magnesium platinum phosphide MgPt5P in P4/mmm | time-dependent r2SCAN | position of the main maximum of −Im(1/ε) in TD-DFT 27.6 eV
orthorhombic Sr2Ge in Pnma | optB86b-vdW | crystallographic density D_x 4.18 g/cm3 | E_compound − E_competing phases -52 meV/atom
calcium lanthanum gold silicide CaLaAuSi3 in Fmmm | r2SCAN | average volume per atom 21.9 Å³/atom
ZrNi3Ga2 intermetallic in P6/mmm | r2SCAN, for the best-conducting or the mean polarisation (remark: above a zero of ε1 at 2.59 eV that is too damped to count) | energy of the lowest-lying plasmon mode for the most conducting or the mean polarization 15.87 eV
Sc4Zn3Ga intermetallic in R-3m, (10-14) surface plane | r2SCAN | specific surface energy 1.66 J m⁻²
YTlSn intermetallic in I4_1/amd | r2SCAN+rVV10 | ΔH_f -0.57 eV atom⁻¹
manganese titanium sulfide MnTi2S6 in P-3m1, (0001) surface plane | r2SCAN | specific surface energy 0.05 J m⁻²
iron cobalt silicide Fe4CoSi in P4/mmm | r2SCAN | K_0 197 GPa
NaLa5Mg4W4O24 in Cm | HSE06 | total magnetic moment per atom 0.00 μB/atom
Cs2HfCl4F2 in C2/m | BSE on r2SCAN | fluorine K-edge XANES linear dichroic signal 2.59 Mb | BSE core-exciton binding energy of the first F K-edge peak 2.8 eV
strontium gallium oxide SrGa2O4 in P2_1/c | r2SCAN | elastic shear modulus 38 GPa | tensile modulus 98 GPa
spinel Ni2GeO4 | r2SCAN | K_0 210 GPa; vs experiment: bulk modulus 203 GPa
K3GdI6 in C2 | HSE06, on the structure from r2SCAN+rVV10 | electronic dielectric constant 2.97
calcite-type AlBO3 | HSE06 | phonon thermal conductivity in the direction of highest conductivity at 300 K from HSE06 Boltzmann transport calculations 42.97 W m⁻¹ K⁻¹ | increase in lattice thermal conductivity on isotopic purification at 300 K (HSE06) 1.37 %
HfTe3 in P21/m | r2SCAN+D4 | K_0 31 GPa; vs experiment: bulk modulus 45.3 GPa (295 K, high-pressure synchrotron powder diffraction)
chalcopyrite AgGaSe2 in I-42d | r2SCAN | r2SCAN high-frequency relative permittivity 7.76; vs experiment: electronic permittivity 6.8 (298 K)
iron silicide Fe8Si in C2/m | r2SCAN | total magnetic moment per atom 2.25 μB/atom
radium zirconium titanium oxide Ra4Zr3TiO12 in P4/mmm | HSE06 | calculated band gap 3.27 eV
mercury indium oxide HgIn2O4 in Fd-3m | r2SCAN, without spin-orbit coupling, at 300 K | DOS effective mass of electrons m_de 0.13 m_e | hole density-of-states effective mass 22.81 m_e
Mn4RuGa5 in P4/m, (210) surface | r2SCAN | E_vac − E_F 4.25 eV
Li2SnSe3 in Cc | r2SCAN+rVV10 | ΔH_f -0.94 eV atom⁻¹
barium tin oxide Ba2Sn3O8 in C2/m | r2SCAN+rVV10 | ΔH_f -2.35 eV atom⁻¹
lutetium indium oxide LuInO3 in Ibca, temperature: 300, mass of: In, mass: 175.0 | Boltzmann equation in r2SCAN, with In's mass set to 175 | relative coherence contribution to the lattice thermal conductivity at 300 K (BTE, r2SCAN, one element's mass changed) 6.57 % | four-phonon contribution to the total scattering rate of heat-carrying phonons at 300 K with one element's mass modified (BTE, r2SCAN) 3.3 % | mean free path Λ_50 at which the normalized cumulative κ_lat reaches 0.5 (r²SCAN BTE, one element's mass modified, T = 300 K) 120.7 nm | κ_ph,a (300 K, r2SCAN BTE, modified mass for one atomic species) 10.95 W m⁻¹ K⁻¹ | κ_l,b (300 K, BTE, r2SCAN, mass substitution on one element) 10.45 W m⁻¹ K⁻¹ | r²SCAN Boltzmann transport lattice thermal conductivity κ_lat along c at 300 K with an artificial mass for one element 10.17 W m⁻¹ K⁻¹
thallium lanthanum sulfide TlLaS2 in R-3m | r2SCAN | crystallographic density D_x 5.75 g/cm3 | E_compound − E_competing phases -3 meV/atom | cohesive energy (E_coh) 4.73 eV atom⁻¹
Ba2Fe2As4O11 in I4/mcm | r2SCAN+U | average volume per atom 16.1 Å³/atom
Mn2Pd5Zn intermetallic in Cmmm, (221) surface plane | r2SCAN | E_vac − E_F 4.60 eV
barium tin telluride Ba2SnTe3 in C2/c | r2SCAN+rVV10 | calculated band gap 1.93 eV
YbNi4P2 in P42/mnm | r2SCAN | elastic shear modulus 83 GPa | tensile modulus 215 GPa
CdSnAsP(20-1) slab in Cc | r2SCAN | specific surface energy 0.63 J m⁻²
lithium magnesium titanium oxide Li2Mg3Ti6O16 in P2_1 | r2SCAN | lattice contribution to the thermal conductivity at 300 K, maximized over direction (Boltzmann equation, r2SCAN functional) 4.93 W m⁻¹ K⁻¹
scandium rhenium oxide Sc6ReO12 in R-3, (0001) surface plane | r2SCAN | E_vac − E_F 4.26 eV
sodium technetium arsenide NaTc3As2 in C2/m | G0W0@r2SCAN | excited-electron lifetime at 2 eV from one-shot GW 7.7 fs | inelastic mean free path of electrons at 2 eV from one-shot GW 1.64 nm | inelastic mean free path of electrons at 5 eV from one-shot GW 1.0 nm | hot-hole lifetime at 2 eV (G0W0) 5.2 fs | G0W0 hole inelastic mean free path at 2 eV 1.1 nm